Experiment gives FePt (P4/mmm) an ordered moment of 2.8 μB (for Fe, by neutron diffraction, on a bulk sample). Within PBEsol, fct FePt is found to have a DOS within ~0.2 eV of EF of 0.642 states/eV per atom, an average electron speed at the Fermi level of 5.167 10⁵ m/s, a spin polarization near the Fermi level of -35.53 % and a max. atomic spin moment ms of 2.838 μ_B.
A (100) slab of tetragonal Ge2IrNi3Si2 (space group I4mm, #107) (11.6 Å thick film) was studied in PBE, where its DOS within ~0.2 eV of EF equals 0.406 states/eV per atom.
Within LDA, trigonal AuCuInSb (space group P3m1, #156) is found to have a DOS within ~0.2 eV of EF of 0.337 states/eV per atom and an average electron speed at the Fermi level of 9.526 10⁵ m/s.
The (110) surface of tetragonal WSi2 (space group I4/mmm) (6.8 Å film) was studied in PBE, where its DOS within ~0.2 eV of EF equals 0.678 states/eV per atom.
Within LDA, rhombohedral Ge2SiSn (space group R3m, #160) (remark: doubtful) is found to have a DOS within ~0.2 eV of EF of 0.055 states/eV per atom.
Within PBE, the (110) surface of Ti (space group Fm-3m) (11.5 Å film) is found to have a DOS within ~0.2 eV of EF of 1.515 states/eV per atom.
Within PBEsol, the (11-20) surface of TiMoN2 (space group P-6m2) (4.3 Å film) is found to have a DOS within ~0.2 eV of EF of 0.694 states/eV per atom.
tetragonal MoSi4W (space group P4/mmm, #123) was studied in LDA, where its DOS within ~0.2 eV of EF equals 0.085 states/eV per atom.